Calculated properties

| Compound | Symmetry | Functional | Remark | Result | observed |
|---|---|---|---|---|---|
| Ba2RhNbO6 | Fm-3m | r2SCAN | - | rate of change of the band gap with pressure 21.2 meV/GPa; computed band gap volume deformation potential -3.73 eV; computed dE_g^dir/d ln V -3.76 eV; bulk modulus B 176 GPa | - |
| C12H19NNiSi | P-1, no. 2 | r²SCAN+rVV10 | - | rate of change of the band gap with pressure 55.6 meV/GPa; computed band gap volume deformation potential -0.60 eV; computed dE_g^dir/d ln V -0.46 eV; bulk modulus B 10.8 GPa | - |
| Sm2Zr2O7 | Fd-3m | r2SCAN | 4f levels left out | rate of change of the band gap with pressure -6.6 meV/GPa; computed band gap volume deformation potential 1.17 eV; computed dE_g^dir/d ln V 1.55 eV; bulk modulus B 178 GPa | bulk modulus 173 GPa (ultrasonic pulse-echo) |
| Cu2MnSnSeS3 | Cm, no. 8 | r2SCAN | - | rate of change of the band gap with pressure 28.6 meV/GPa; computed band gap volume deformation potential -1.98 eV; computed dE_g^dir/d ln V -1.98 eV; volume scaling exponent of the magnetic moment 0.10; bulk modulus B 69.3 GPa | - |
| marcasite-type iron diphosphide | - | r2SCAN | - | rate of change of the band gap with pressure 4.8 meV/GPa; computed band gap volume deformation potential -0.89 eV; computed dE_g^dir/d ln V -1.48 eV; bulk modulus B 185 GPa | - |
| C10H12CuN8S2 | P21/c, no. 14 | r²SCAN+rVV10 | - | rate of change of the band gap with pressure 12.8 meV/GPa; computed band gap volume deformation potential -0.19 eV; computed dE_g^dir/d ln V -0.11 eV; bulk modulus B 14.7 GPa | - |
| LiBa2ReN4 (lithium barium rhenium nitride) | P21/m, no. 11 | r2SCAN | - | rate of change of the band gap with pressure 5.8 meV/GPa; computed band gap volume deformation potential -0.37 eV; computed dE_g^dir/d ln V -0.37 eV; bulk modulus B 62.9 GPa | - |
| BaPb(BO3)2 | R-3 | r2SCAN | - | rate of change of the band gap with pressure 67.8 meV/GPa; computed band gap volume deformation potential -6.21 eV; computed dE_g^dir/d ln V -5.84 eV; bulk modulus B 91.6 GPa | - |
| CaLaAuTe3 (calcium lanthanum gold telluride) | Cmcm, no. 63 | r²SCAN+rVV10 | - | rate of change of the band gap with pressure -29.7 meV/GPa; computed band gap volume deformation potential 1.25 eV; computed dE_g^dir/d ln V 0.45 eV; bulk modulus B 41.9 GPa | - |
| SrAg3F6 (strontium silver fluoride) | Cmmm, no. 65 | r2SCAN | - | rate of change of the band gap with pressure -24.0 meV/GPa; computed band gap volume deformation potential 1.42 eV; computed dE_g^dir/d ln V 1.15 eV; volume scaling exponent of the magnetic moment 0.96; bulk modulus B 59.0 GPa | - |
| Au2(SeO3)2(SeO4) | Cmc21 | r²SCAN+rVV10 | - | rate of change of the band gap with pressure 15.4 meV/GPa; computed band gap volume deformation potential -0.55 eV; computed dE_g^dir/d ln V -0.50 eV; bulk modulus B 35.8 GPa | - |
| KLiO | Cmce | r2SCAN | - | rate of change of the band gap with pressure 192 meV/GPa; computed band gap volume deformation potential -6.55 eV; computed dE_g^dir/d ln V -6.55 eV; bulk modulus B 34.2 GPa | - |
| Hg3Se2Br2 | C2/m | r²SCAN+rVV10 | - | rate of change of the band gap with pressure -41.0 meV/GPa; computed band gap volume deformation potential 1.04 eV; computed dE_g^dir/d ln V 1.36 eV; bulk modulus B 25.3 GPa | - |
| Ba6Bi2AsP | P21/c, no. 14 | r²SCAN+rVV10 | - | rate of change of the band gap with pressure 13.3 meV/GPa; computed band gap volume deformation potential -0.37 eV; computed dE_g^dir/d ln V -0.37 eV; bulk modulus B 27.5 GPa | - |
| NaBaRhH6 (sodium barium rhodium hydride) | F-43m, no. 216 | r2SCAN | - | rate of change of the band gap with pressure -1.7 meV/GPa; computed band gap volume deformation potential 0.06 eV; computed dE_g^dir/d ln V -0.16 eV; bulk modulus B 34.8 GPa | - |
| Mn2FeNbO6 (manganese iron niobium oxide) | R3, no. 146 | r²SCAN+U | - | rate of change of the band gap with pressure -2.4 meV/GPa; computed band gap volume deformation potential 0.40 eV; volume scaling exponent of the magnetic moment 0.12; bulk modulus B 164 GPa | - |
| Tl2Ag3(PO4)3 | C2/c, no. 15 | r2SCAN | - | rate of change of the band gap with pressure 72.8 meV/GPa; computed band gap volume deformation potential -5.81 eV; computed dE_g^dir/d ln V -5.41 eV; bulk modulus B 79.9 GPa | - |
| CsAgTeS3 | P21/c, no. 14 | r²SCAN+rVV10 | - | rate of change of the band gap with pressure -48.5 meV/GPa; computed band gap volume deformation potential 0.98 eV; computed dE_g^dir/d ln V 0.98 eV; bulk modulus B 20.2 GPa | - |
| NH4AsO2 (ammonium metaarsenite) | P21/c, no. 14 | r²SCAN+rVV10 | - | rate of change of the band gap with pressure 14.0 meV/GPa; computed band gap volume deformation potential -0.31 eV; computed dE_g^dir/d ln V 0.53 eV; bulk modulus B 22.0 GPa | - |
| NaNbO(SeO3)2 | Cmc21, no. 36 | r²SCAN+rVV10 | - | rate of change of the band gap with pressure -50.7 meV/GPa; computed band gap volume deformation potential 1.88 eV; computed dE_g^dir/d ln V 1.69 eV; bulk modulus B 37.1 GPa | - |
| BaMnAsF | P4/nmm, no. 129 | r2SCAN | - | rate of change of the band gap with pressure -22.2 meV/GPa; computed band gap volume deformation potential 1.18 eV; computed dE_g^dir/d ln V 1.09 eV; volume scaling exponent of the magnetic moment 0.27; bulk modulus B 53.3 GPa | - |
| Zn2MnPN4 | I-42m | r2SCAN | - | rate of change of the band gap with pressure 11.2 meV/GPa; computed band gap volume deformation potential -2.11 eV; computed dE_g^dir/d ln V -1.68 eV; volume scaling exponent of the magnetic moment 0.42; bulk modulus B 188 GPa | - |
| beta-PtI2 | P21/c | r²SCAN+rVV10 | - | rate of change of the band gap with pressure -99.5 meV/GPa; computed band gap volume deformation potential 1.76 eV; computed dE_g^dir/d ln V 1.82 eV; bulk modulus B 17.7 GPa | - |
| alpha-KAl(NH2)4 | - | r2SCAN | - | rate of change of the band gap with pressure 149 meV/GPa; computed band gap volume deformation potential -2.51 eV; computed dE_g^dir/d ln V -2.88 eV; bulk modulus B 16.8 GPa | - |
| CuCrF5 (copper chromium fluoride) | C2/m, no. 12 | r²SCAN+U | - | rate of change of the band gap with pressure -4.8 meV/GPa; computed band gap volume deformation potential 0.33 eV; computed dE_g^dir/d ln V 0.29 eV; volume scaling exponent of the magnetic moment 0.07; bulk modulus B 69.2 GPa | - |
| Ca2CuO2Cl2 | I4/mmm | r2SCAN | - | rate of change of the band gap with pressure 0.8 meV/GPa; computed band gap volume deformation potential -0.03 eV; computed dE_g^dir/d ln V 0.34 eV; volume scaling exponent of the magnetic moment 0.07; bulk modulus B 38.5 GPa | - |
| Mg2SnS4 (magnesium tin sulfide) | P4122, no. 91 | r2SCAN | - | rate of change of the band gap with pressure 9.1 meV/GPa; computed band gap volume deformation potential -0.62 eV; computed dE_g^dir/d ln V -0.99 eV; bulk modulus B 68.5 GPa | - |
| Ag3In3SnS8 (silver indium tin sulfide) | R-3m, no. 166 | r2SCAN | - | rate of change of the band gap with pressure -25.3 meV/GPa; computed band gap volume deformation potential 1.64 eV; computed dE_g^dir/d ln V 1.64 eV; bulk modulus B 64.7 GPa | - |
| Sr2Zn2Sb3 | C2/m | r²SCAN+rVV10 | - | rate of change of the band gap with pressure 2.4 meV/GPa; computed band gap volume deformation potential -0.10 eV; computed dE_g^dir/d ln V -0.36 eV; bulk modulus B 44.3 GPa | - |
| CsLaS2 (cesium lanthanum sulfide) | R-3m, no. 166 | r²SCAN+rVV10 | - | rate of change of the band gap with pressure -31.3 meV/GPa; computed band gap volume deformation potential 1.30 eV; computed dE_g^dir/d ln V 1.83 eV; bulk modulus B 41.7 GPa | - |
| Ba2ZrTiS6 (barium zirconium titanium sulfide) | R-3m, no. 166 | r2SCAN | - | rate of change of the band gap with pressure -41.0 meV/GPa; computed band gap volume deformation potential 2.45 eV; computed dE_g^dir/d ln V 2.45 eV; bulk modulus B 59.8 GPa | - |
| BaSeO4 | P21/c | r2SCAN | - | rate of change of the band gap with pressure 43.3 meV/GPa; computed band gap volume deformation potential -2.21 eV; computed dE_g^dir/d ln V -2.74 eV; bulk modulus B 51.2 GPa | - |